Calculated properties

## Ga$_{4}$AsBi$_{3}$ [R3m, rhombohedral]
r2SCAN+SOC results
remark: doubtful: it includes the strain energy of another functional's geometry
formation energy: -0.06 eV per atom

## Ag$_{2}$ZrF$_{6}$ [P$\bar{3}$1m, trigonal]
DFT-LDA results
mean electron effective mass: 0.62 electron masses

## SrCaHf$_{2}$O$_{6}$ [Imm2, orthorhombic]
evGW0@r2SCAN results
calculated band gap: 6.30 eV

## WTiSe3Te [P3m1]
r2SCAN+rVV10 results
remark: without LO-TO splitting
highest zone-center phonon frequency: 336 cm⁻¹

## InAl$_{2}$P$_{3}$ [P3m1, trigonal], P = 2 GPa
r²SCAN results
change in volume: -2.285 %

## Mn$_{3}$Rh [Pm$\bar{3}$m, cubic]
MACE-MPA-0 (machine-learned potential) results
lowest optical phonon at the zone centre (negative if imaginary): 120.8 cm⁻¹

## SnPb$_{3}$Te$_{4}$ [Pm$\bar{3}$m, cubic]
GGA-PBEsol results
formation energy: -0.35 eV per atom

## In4S4TeSe [Imm2]
r²SCAN results
volume: 31.7 Å³ per atom

## In$_{3}$AlSb$_{2}$Te$_{6}$ [C2/m, monoclinic]
r²SCAN results
formation energy: -0.24 eV per atom

## MgAl$_{2}$O$_{4}$ [Cmcm, orthorhombic], +0.5% strain applied along the [001] axis
r²SCAN results
static dielectric constant: 14.1
measured: unstrained MgAl2O4 (Fd-3m): static permittivity = 8.75 (microwave dielectric measurement)

## Ag$_{3}$SeO$_{4}$F [P$\bar{4}$3m, cubic]
GGA-PBEsol results
remark: without LO-TO splitting
highest zone-center phonon frequency: 761 cm⁻¹

## Ti$_{2}$MoZn [Fm$\bar{3}$m, cubic]
r2SCAN+SOC results
formation energy: -0.18 eV per atom

## Mg$_{2}$InHf$_{3}$Ir$_{6}$ [Immm, orthorhombic]
r²SCAN results
density of states within about 0.4 eV of the Fermi level: 0.246 states/eV per atom
highest zone-centre vibration of the computed cell: 314.4 cm⁻¹
energy of mixing from MgHfIr2 and InHfIr2 in the Fm-3m structure: 18.84 meV/atom

## LiN3 [R-3m]
GW (G0W0@HSE06) results
calculated smallest direct gap: 7.909 eV

## Cd$_{5}$SSe$_{2}$Te$_{2}$ [R3m, rhombohedral]
r²SCAN results
hole mass (harmonic mean over directions): 0.235 m_e

## HfTi$_{2}$ZrO$_{8}$ [Imm2, orthorhombic]
GGA-PBEsol results
remark: without LO-TO splitting
highest zone-center phonon frequency: 796 cm⁻¹

## Ba3InO4F [I4/mcm]
SevenNet-l3i5 (machine-learned potential) results
lowest optical phonon at the zone centre (negative if imaginary): -61.21 cm⁻¹

## In$_{2}$AlGaB$_{2}$P$_{6}$ [P1, triclinic]
AM05 results
mean electron effective mass: 0.35 electron masses

## 33R-SiC, (0001) plane strained biaxially by -1.5%
SG4 results
energy relative to the unstrained cell: 9.095 meV/atom
mean in-plane stress, positive in tension: -9.654 GPa

## CsRbHfCl$_{6}$ [F$\bar{4}$3m, cubic]
AM05 results
mean electronic relative permittivity: 2.876
long-wavelength refractive index (mean over directions): 1.696
birefringence (extraordinary less ordinary index): 0.000

## alpha-quartz GeO$_{2}$ [P3$_{1}$21, trigonal], (0001)-plane biaxial strain: +3%, cell clamped out of plane
GGA-PBEsol results
energy relative to the unstrained cell: 5.671 meV/atom
mean in-plane stress, positive in tension: 2.113 GPa

## Hf$_{2}$TiN$_{2}$ [R$\bar{3}$m, rhombohedral], +1.12% [0001]/[1$\bar{1}$00] shear strain
r²SCAN results
mean distance to the nearest neighbour: 2.194 Å
shortest distance from Ti to its first shell of neighbours: 2.172 Å
longest distance from Ti to its first shell of neighbours: 2.186 Å

## YInGe2O7 [C2]
GGA-PBEsol results
static dielectric constant: 11.7

## BaAu$_{5}$ [P6/mmm, hexagonal]
HSE results
formation energy: -0.44 eV per atom